Task: estimate the LDA result for cubic ZnS (-1% biaxial strain in the (111) plane).
Answer: atomic volume 18.5 A^3/atom
In experiments on unstrained ZnS (F-43m), the volume is 19.84 Å³/atom (diffraction).

Task: estimate the r2SCAN result for Zr2SnTiO8 (#121).
Answer: atomic volume 11.0 A^3/atom

Task: estimate the PBEsol result for WTa3Si4 (Pmm2).
Answer: calculated VBM–CBM gap 0.00 eV

Q: What does rigid-ion Morse (force field) give for Cr2O3 (#167) (+1% biaxial strain in the (11-20) plane, other dimensions held)?
A: The energy relative to the unstrained structure is 3.240 meV/atom and the average in-plane stress (tensile positive) is 5.157 GPa.

Task: estimate the PBEsol result for Ce2SnO6 (#164).
Answer: min. optical phonon freq. at Γ (imag. as negative) 98.02 cm-1, relative permittivity ε_r (electronic contribution, averaged over directions) 7.593 and long-wavelength refractive index n_∞ averaged over polarisation directions 2.756

Q: What does PBE give for Cs2TiGe3O9 (#176) (-1.5% biaxial strain in the (0001) plane)?
A: The strain component in the direction normal to (0001) is 0.811 %.

Q: What does PET-OMat-S (machine-learned potential) give for polar orthorhombic ZrO2 (+1% biaxial strain in the (100) plane)?
A: The energy relative to the unstrained structure is 3.000 meV/atom and the average in-plane stress (tensile positive) is 4.106 GPa.

Q: What does mBJ give for MgZn4O5 (R3m) (-0.75% biaxial strain in the (0001) plane)?
A: The calculated VBM–CBM gap is 2.71 eV.
When Mg0.2Zn0.8O (wurtzite, P63mc) is measured, the band gap is 3.58 eV (film, 300 K, UV-Vis transmittance and reflectance).

Q: What does PBEsol give for CdMgZn2Se4 (#111) (+2.4% biaxial strain in the (110) plane)?
A: The calculated VBM–CBM gap is 0.87 eV.

Q: What does PBE give for BiIn2GaO6 (#146)?
A: The CBM effective mass is 1.06 m0.

Q: What does rev-vdW-DF2 give for FeCo3 (#123)?
A: The density of electronic states g(E) within roughly 0.2 eV on either side of the Fermi level is 1.107 states/eV per atom, the average Fermi velocity is 3.157 10⁵ m/s, the spin polarization ratio near the Fermi energy is -57.06 % and the maximum site-projected spin moment is 2.377 Bohr magnetons.

Task: estimate the PBE result for PtSi2C2Sn (#156) (remark: doubtful: it includes the strain energy of another functional's geometry).
Answer: E_form 0.00 eV atom⁻¹

Q: What does PBEsol give for K5CuSb2 (#166) (+2.4% biaxial strain in the (0001) plane, other dimensions held)?
A: The calculated minimum direct band gap is 0.837 eV.

Task: estimate the PBE result for Sr2Bi2O4BrCl (Amm2) (-0.75% biaxial strain in the (001) plane) (remark: doubtful).
Answer: CBM effective mass 0.63 m0

Task: estimate the HSE06 result for β-Ge3N4 (P63/m).
Answer: calculated VBM–CBM gap 3.24 eV

Q: What does PET-MAD-S 1.6 (machine-learned potential) give for In4AlN2As3 (#5)?
A: The VRH shear modulus G is 40.47 GPa, the aggregate Young's modulus Y (VRH) is 104.7 GPa, the isotropic Poisson ratio (VRH) is 0.293, the empirically estimated Vickers hardness is 6.110 GPa, the v_L (polycrystal) is 4.863 km/s and the transverse sound velocity v_t of the polycrystalline aggregate is 2.631 km/s.